Computed values

According to DFT-r2SCAN, CsLiZn2H6 (C2/c) has a volume of 16.7 Å³/atom. According to r2SCAN+U, CdNpF₆ (Fm3̄m, #225) has a volume of 21.2 Å³/atom. According to r2SCAN+rVV10, LaSbS3 (P21/c) has a volume of 25.7 Å³/atom. At the r2SCAN+rVV10 level, BaAt₂ (P6̄2m, #189) shows a volume of 44.8 Å³/atom. According to DFT-r2SCAN, LaTaIr (P4/nmm) has a volume of 23.8 Å³/atom. At the DFT-r2SCAN level, LiCr5Se8 (Cm) shows a volume of 22.1 Å³/atom. According to DFT-r2SCAN, CeY₂Pb₇ (Cmmm, #65) has a volume of 28.8 Å³/atom. At the r2SCAN+U+rVV10 level, NaTl₂MnBr₆ (P1̄, #2) shows a volume of 29.8 Å³/atom. According to r2SCAN+rVV10, C₁₈H₁₄N₄ (P1̄, #2) has a volume of 9.5 Å³/atom. When it is measured, the volume is 9.94 Å³/atom (100 K, diffraction). According to r2SCAN+rVV10, Ba₁₁P₁₀ (I4/mmm, #139) has a volume of 30.8 Å³/atom. At the DFT-r2SCAN level, RhPt7Bi2Sb2 (I4/mmm) shows a volume of 20.8 Å³/atom. At the DFT-r2SCAN level, AcAg₂BSe₄ (I222, #23) shows a volume of 23.1 Å³/atom. At the DFT-r2SCAN level, Ca₃Rh₂In₃ (P6̄2m, #189) shows a volume of 24.3 Å³/atom. At the DFT-r2SCAN level, LaCo₂SnSb (P4/nmm, #129) shows a volume of 20.0 Å³/atom. According to DFT-r2SCAN, La₃Pd₈Au (R3m, #160) has a volume of 19.3 Å³/atom. According to r2SCAN+rVV10, Er2H2IBr3 (P3m1) has a volume of 22.5 Å³/atom. According to DFT-r2SCAN, Li₂CaPaSe₄ (I4̄m2, #119) has a volume of 24.4 Å³/atom. According to DFT-r2SCAN, NiPt (I4₁/amd, #141) has a volume of 13.1 Å³/atom. According to DFT-r2SCAN, CsTcF₆ (R3̄m, #166) has a volume of 18.5 Å³/atom. At the DFT-r2SCAN level, Tb₂Cu₂In (P4/mbm, #127) shows a volume of 21.0 Å³/atom. At the r2SCAN+rVV10 level, Na₂Bi₂US₆ (C2/m, #12) shows a volume of 25.4 Å³/atom. At the DFT-r2SCAN level, MgZr₂Pt₉ (P4/mmm, #123) shows a volume of 15.9 Å³/atom. According to r2SCAN+U, Sr₂FeTcO₆ (I4/m, #87) has a volume of 12.1 Å³/atom. At the DFT-r2SCAN level, LiMoO₂(PO₄) (P2₁/c, #14) shows a volume of 12.5 Å³/atom. In the lab, LiMoO2(PO4) (P21/c) shows a volume of 12.47 Å³/atom (293 K, diffraction). According to r2SCAN+U, Na₃Co(CO₃)₂Cl (Fd3̄, #203) has a volume of 13.1 Å³/atom. Experimentally, it has a volume of 13.18 Å³/atom (123 K, diffraction). According to r2SCAN+rVV10, Tl₂CaMgCl₆ (C2/m, #12) has a volume of 26.4 Å³/atom. According to DFT-r2SCAN, LuScO₃ (lutetium scandate) (P6₃cm, #185) has a volume of 12.9 Å³/atom. According to r2SCAN+rVV10, Ag₂In₂GeSe₆ (Cc, #9) has a volume of 26.1 Å³/atom. Experiment gives Ag2In2GeSe6 (Cc) a volume of 25.76 Å³/atom (diffraction). According to r2SCAN+rVV10, RbPu₂Br₆ (P3̄1m, #162) has a volume of 39.2 Å³/atom. At the r2SCAN+rVV10 level, NH₄InCl₃ (P1, #1) shows a volume of 17.4 Å³/atom. At the r2SCAN+rVV10 level, Fr2KScCl6 (Fm-3m) shows a volume of 32.0 Å³/atom. According to DFT-r2SCAN, La₆PdZn₂ (P6̄2m, #189) has a volume of 29.3 Å³/atom.